DFT results

HSE06 gives neutral Liᵢ in TlFeF₆ (space group R3̄) (32-atom host supercell, chemical potentials taken from the elemental phases) (remark: doubtful: it includes the strain energy of another functional's geometry) a formation energy of -2.93 eV.
r²SCAN gives a (0001) slab of Hg (space group P6₃/mmc) (slab thickness = 13.3 Å) (remark: doubtful: it includes the strain energy of another functional's geometry) a surface energy of 0.21 J/m².
PBEsol predicts that a (010) slab of Y₂PdGe (space group Amm2) (slab thickness = 11.6 Å) has a work function of 3.40 eV.
r²SCAN gives Sc₇Hf₂ (space group P3̄1m) a density of states within about 0.4 eV of the Fermi level of 1.491 states/eV per atom.
optB88-vdW gives Ca₅Ir₃S₆O₆ (space group P6̄2m) (remark: doubtful: it includes the strain energy of another functional's geometry) a formation energy of -1.50 eV per atom.
PBEsol predicts that the (001) surface of Pb2SO4F2 (space group C2/c) (8.2 Å film) has an ionization energy of 6.05 eV.
LDA gives Au_Si in beta-Y₂Si₂O₇ (space group C2/m) (site fraction 1/6) a net spin moment of the cell of 1 μB and a largest spin moment on one atom of 0.379 μB.
sX-LDA predicts that neutral V_Mg in MgCd₂HgTe₄ (space group P3m1) (cell size N_atoms = 32) (remark: doubtful: the moment doesn't fit the electron count, so bands are partly filled on this k-mesh) has a calculated widest gap near the Fermi level of 0.806 eV, a calculated gap between filled and empty levels of 0.000 eV, a net spin moment of the cell of 1 μB and a largest spin moment on one atom of 0.254 μB.
In the lab, KTaO3 (Pm-3m) shows a volume of 12.69 Å³/atom (298 K, diffraction). PET-OMAD-S+D3(BJ) (machine-learned potential) predicts that KTaO3 (space group R-3) has a volume of 14.6 Å³ per atom.
r²SCAN gives the (100) surface of In3Al2P4As (space group C2) (9.1 Å film) a mean distance to the nearest neighbour of 2.407 Å, a distance between the film's outermost nuclei of 8.047 Å and a shortest distance between two atoms of 2.214 Å.
PBEsol+SOC predicts that Pu₄Bi₃Sb (space group Pm3̄m) has a density of states within about 0.4 eV of the Fermi level of 2.765 states/eV per atom, a largest spin moment on one atom of 4.703 μB, a largest orbital moment on one atom, in size of 2.988 μB and an energy of mixing from PuBi and PuSb in the Fm-3m structure of 5.019 meV/atom.
HSE06 gives a (101) slab of Ta₅Mo₄Pt (space group P4/mmm) (slab thickness = 6.3 Å) (remark: doubtful) a density of states within about 0.2 eV of the Fermi level of 0.557 states/eV per atom.
r²SCAN predicts that MnFeSi (space group P6̄2m) has a lowest optical phonon at the zone centre (negative if imaginary) of 137.8 cm⁻¹.
r²SCAN gives SrVAlS₄ (space group P4/nbm) a formation energy of -1.57 eV per atom.
LDA predicts that Ga6Al15Si2P19 (space group P1) (far pair) (remark: doubtful) has a net spin moment of the cell of 0.004 μB.
HSE06 predicts that Nb_Ta in YTaGe (space group I4/mmm) (site fraction 1/10) has a density of states within about 0.4 eV of the Fermi level of 0.675 states/eV per atom.